rock-salt nickel monoxide, start: r²SCAN / G₀W₀@r2SCAN / band gap by G0W0 from r2SCAN 3.66 eV / least direct gap within one spin by G0W0 from r2SCAN 4.00 eV / splitting of the conduction edge between the spins by G0W0 from r2SCAN 0.00 eV / splitting of the valence edge between the spins by G0W0 from r2SCAN 0.00 eV [lab value: optical gap 3.8 eV (at an unstated temperature, by optical reflectance)]
VB2O4 (C2/c, No. 15), start: r²SCAN / G₀W₀@r2SCAN / band gap by G0W0 from r2SCAN 4.62 eV / least direct gap within one spin by G0W0 from r2SCAN 4.64 eV / splitting of the conduction edge between the spins by G0W0 from r2SCAN 0.00 eV / splitting of the valence edge between the spins by G0W0 from r2SCAN 0.00 eV
rodolicoite (iron(III) phosphate), start: r²SCAN / G₀W₀@r2SCAN / band gap by G0W0 from r2SCAN 4.51 eV / least direct gap within one spin by G0W0 from r2SCAN 4.53 eV / splitting of the conduction edge between the spins by G0W0 from r2SCAN 0.00 eV / splitting of the valence edge between the spins by G0W0 from r2SCAN 0.00 eV
PdTiO3 (R-3), start: r²SCAN / G₀W₀@r2SCAN / band gap by G0W0 from r2SCAN 1.95 eV / least direct gap within one spin by G0W0 from r2SCAN 1.95 eV / splitting of the conduction edge between the spins by G0W0 from r2SCAN 0.00 eV / splitting of the valence edge between the spins by G0W0 from r2SCAN 0.00 eV
Mg3Cu2O5 (C2/m, No. 12), start: r²SCAN / G₀W₀@r2SCAN / band gap by G0W0 from r2SCAN 3.16 eV / least direct gap within one spin by G0W0 from r2SCAN 3.58 eV / splitting of the conduction edge between the spins by G0W0 from r2SCAN 0.00 eV / splitting of the valence edge between the spins by G0W0 from r2SCAN 0.00 eV